Q: What does r²SCAN+rVV10 give for BaIn3Mo11NbS12 in Pm, No. 6?
A: The volume is 20.3 A^3/atom.

Task: estimate the HSE06+D3 result for LuSe2Tl in R-3m, No. 166.
Answer: calculated min. direct gap 2.47 eV, calculated Eg (with SOC) 1.23 eV, crystal density 8.36 g/cm^3 and E_hull (compound itself excluded from the hull) -81 meV per atom

Q: What does r2SCAN give for LiSrCaMg2AlN4 in P21/m?
A: The E_hull (compound itself excluded from the hull) is 17 meV per atom.

Q: What does r2SCAN give for AlB2-type B2U (remark: the magnetic order is undecided)?
A: The net magnetic moment μ is 0.40 Bohr magnetons per atom.

Task: estimate the r²SCAN+U result for FFeO in Cmmm, No. 65.
Answer: net magnetic moment μ 0.00 Bohr magnetons per atom

Q: What does PBEsol give for orthorhombic GeNi?
A: The volume is 13.1 A^3/atom.
Experiment gives it a volume of 13.40 Å³/atom (diffraction).

Q: What does PBEsol give for Ag15N32P15SiZn in I-4, No. 82?
A: The modulus of elasticity in shear is 83 GPa and the Young's modulus is 219 GPa.

Task: estimate the r2SCAN result for the (111) surface of Mg4Rh7P6 in Im-3m.
Answer: r2SCAN molecular adsorption energy of CO2 -0.72 eV

Q: What does r²SCAN+rVV10 give for BaCaTe2 in R-3m, No. 166?
A: The crystal density is 4.81 g/cm^3, the E_hull (compound itself excluded from the hull) is 30 meV per atom and the energy of cohesion is 4.35 eV/atom.

Task: estimate the r²SCAN+rVV10 result for a (010)-oriented surface of monoclinic Cu2S3Si.
Answer: electron affinity (semilocal DFT) 3.72 eV and semilocal ionization energy 5.37 eV

Task: estimate the r²SCAN+rVV10 result for AsInTeZn in Pmn21, No. 31.
Answer: E_hull (compound itself excluded from the hull) 15 meV per atom

Task: estimate the r²SCAN+rVV10 result for Cl4HgNa2 in Fd-3m, No. 227.
Answer: crystal density 3.65 g/cm^3, E_hull (compound itself excluded from the hull) 29 meV per atom and energy of cohesion 2.74 eV/atom

Q: What does r²SCAN+D4 give for Bi3S4 in R-3m?
A: The elongation of the crystal's equilibrium form is 1, the flatness of the equilibrium crystal habit is 2.24, the area fraction of the dominant facet family in the Wulff shape is 45 %, the weighted surface energy of the Wulff shape is 0.21 J/m2, the 5 nm particle formation energy is -0.266 eV/atom and the sphericity Ψ of the equilibrium particle shape is 0.83.

Task: estimate the r2SCAN result for Co7Cu2FeTe2 in P-3m1, No. 164.
Answer: ΔHf 0.00 eV/atom

Task: estimate the band alignment in G0W0 (on r²SCAN's bands) result for the (110) surface of Sr4Sm4Ga3AlO16 in Cm (remark: about 0.8 eV more on a face of like energy; 4f levels left out).
Answer: conduction-band discontinuity ΔEC with respect to CdTe (one-shot GW, lowest-energy surface) 3.06 eV

Task: estimate the vdW-DF-cx result for Bi4GeS7 in P21/m, No. 11.
Answer: net magnetic moment μ 0.00 Bohr magnetons per atom

Q: What does r2SCAN give for a (100)-oriented surface of Al2CaMgN6Si2 in Pc, No. 7 (remark: may be polar)?
A: The surface energy σ is 2.02 J/m2.

Q: What does a learned potential, on slabs that it relaxed and DFT didn't give for Lu2SiO5 in P21/c?
A: The Wulff-averaged surface energy from slabs optimized by a machine learning interatomic potential without DFT relaxation is 1.12 J/m2, the surface area share of the dominant form in the equilibrium morphology (slabs relaxed by ML potential, not DFT) is 34 %, the equilibrium crystal shape (ECS) flatness (slabs relaxed by ML potential, not DFT) is 1.16, the equilibrium crystal shape (ECS) elongation from MLFF-relaxed slabs without DFT relaxation is 1.42 and the ECS sphericity from MLFF-relaxed slabs without DFT relaxation is 0.86.

Q: What does r²SCAN+U+rVV10 give for shcherbinaite (O5V2)?
A: The crystal density is 3.49 g/cm^3 and the E_hull (compound itself excluded from the hull) is 12 meV per atom.
Measurements on it find a density of 3.357 g/cm³.

Q: What does HSE06, as a correction to r²SCAN+U+rVV10 give for a (20-1)-oriented surface of NiO6V2 in C2/m, No. 12?
A: The HSE06 ionization potential is 9.91 eV and the electron affinity (EA) from the HSE06 hybrid functional is 6.37 eV.

Task: estimate the r2SCAN result for Al10Ca3Te20Zn3 in P1, No. 1.
Answer: calculated band gap 1.93 eV

Task: estimate the HSE06 result for Sr4Be2Sb2S3 in P-3m1.
Answer: calculated band gap 0.90 eV

Task: estimate the HSE06, as a correction to r²SCAN result for a (10-14)-oriented surface of Ba2SSe in R-3m, No. 166.
Answer: HSE06 ionization potential of the most stable surface 4.87 eV and electron affinity (EA) from the HSE06 hybrid functional 1.96 eV

Q: What does r2SCAN give for the (100) surface of Na3PtAg2Sn3 in Pnma?
A: The surface energy σ is 0.64 J/m2.

Task: estimate the r²SCAN+U result for CoAuO2 in P63/mmc.
Answer: modulus of elasticity in shear 77 GPa and Young's modulus 206 GPa

Task: estimate the a fit to the RPA's screening (on r²SCAN's bands) result for GaO2Tl in R32, No. 155.
Answer: inverse screening radius 1.30 Å⁻¹

Task: estimate the HSE06 result for Mg7Mo16O56Ru in P1, No. 1.
Answer: calculated min. direct gap 2.51 eV, calculated Eg (with SOC) 2.48 eV, crystal density 3.43 g/cm^3 and E_hull (compound itself excluded from the hull) 39 meV per atom

Task: estimate the r²SCAN+rVV10 result for C2Zr3 in P-3m1, No. 164.
Answer: max. atomic moment 0.07 Bohr magnetons, magnetic polarization J 0.00 T, abs((N_↑ − N_↓)/(N_↑ + N_↓)) at EF 0.00 % and magnetic energy difference ΔE = E_other − EFM (lowest-energy other order) -6 meV per magnetic atom

Q: What does r2SCAN give for VO2 in Pbca?
A: The bulk modulus is 161 GPa.
As measured, VO2 (monoclinic M1, P21/c) has a bulk modulus of 194 GPa (single crystal, 300 K, single-crystal XRD equation of state).

Q: What does LDA give for AsGeTa in P4/nmm, No. 129?
A: The bulk modulus is 169 GPa.

Task: estimate the r2SCAN result for Al5O6(AsO4) in Pmn21.
Answer: ΔHf -2.85 eV/atom

Task: estimate the the study of a defect (r²SCAN+rVV10, against HSE06's band edges, with one trapped carrier's self-interaction removed) result for Be on Al's site in defect chalcopyrite CdAl2Te4 in I-4.
Answer: formation energy of the defect with the Fermi level at mid-gap, under growth conditions that favour it 0.12 eV